Crystal  Space group  System  lab value  Theory  Remark  Result
TaNbVN3  P3, No. 143  -  -  DFT (r2SCAN)  -  phonon contribution to the basal-plane electrical resistivity at room temperature 22.24 μΩ cm; phonon-limited resistivity along the c axis at room temperature 27.65 μΩ cm; electron-phonon coupling parameter 0.148; average distance an electron travels between collisions at room temperature 17.86 nm
SrNb2Cu2  I4/mmm  -  -  DFT (PBEsol)  -  near-Fermi-level density of states (DOS, window half-width ≈ 0.2 eV) 1.021 states/eV per atom
ScHf3Zr2  P-62m, No. 189  -  -  DFT (PBEsol)  -  wavenumber of the lowest-lying optical phonon at the Brillouin zone centre (negative if imaginary) 94.68 cm⁻¹; phonon contribution to the basal-plane electrical resistivity at room temperature 36.65 μΩ cm; phonon-limited resistivity along the c axis at room temperature 46.30 μΩ cm; electron-phonon coupling parameter 0.347; average distance an electron travels between collisions at room temperature 5.582 nm
CoAuIn4  P4/mmm, No. 123  -  -  optB88-vdW  -  enthalpy of formation -0.07 eV per atom
Ti3Cu  Pm-3n, No. 223  lattice fixed to that of Ti3Au  -  DFT (LDA)  -  near-Fermi-level density of states (DOS, window half-width ≈ 0.2 eV) 1.360 states/eV per atom
La3AuGa2  P4/mmm  -0.75% biaxial strain in the (001) plane  -  r2SCAN+rVV10  -  calculated bandgap 0.00 eV
CdHgZnSe3  Cm, No. 8  -  -  PET-OMAD-S (machine-learned potential)  -  volume per atom 26.4 Å³/atom
RbCdInF6  P312, No. 149  -  -  DFT (r2SCAN)  -  average electron effective mass 0.62 m0
HgHfF6  R-3, No. 148  -  -  MGGAC  -  calculated bandgap 5.00 eV
Ba2CaLaSb2  P-4m2, No. 115  -  -  DFT (r2SCAN)  without LO-TO splitting  highest-frequency Γ mode without LO–TO splitting 161 cm⁻¹
BeZn4SeTe4  Imm2, No. 44  -  -  HSEsol  -  calculated bandgap 2.25 eV
MgZn5TeSSe4  Cm  -  -  DFT (r2SCAN)  -  mass density 4.822 g/cc; nearest-neighbor distance averaged over all atoms 2.445 Å; a 21.11 Å; b 4.043 Å; lattice parameter c 6.672 Å; β angle of the conventional unit cell 90.24 °
CrNb2CN2  Immm  +3% biaxial strain in the (010) plane  -  LDA (VWN)  -  total magnetic moment per atom 0.00 Bohr magnetons per atom
HgPb2I2Cl2  Cm, No. 8  -  -  DFT (r2SCAN)  -  average nearest-neighbor distance around I (CN = 3) 3.273 Å
distrontium germanide (Sr2Ge)  Fm-3m, No. 225  uniaxial [111] strain of -0.5%  unstrained Sr2Ge (Pnma): volume = 33.67 Å³/atom (diffraction)  SevenNet-0 (machine-learned potential)  -  volume per atom 37.5 Å³/atom
SnSi5  P3m1, No. 156  biaxially strained by +3% in the (0001) plane  -  DFT (LDA)  doubtful: the gap is so narrow that the bands may be crossed or inverted  calculated bandgap 0.12 eV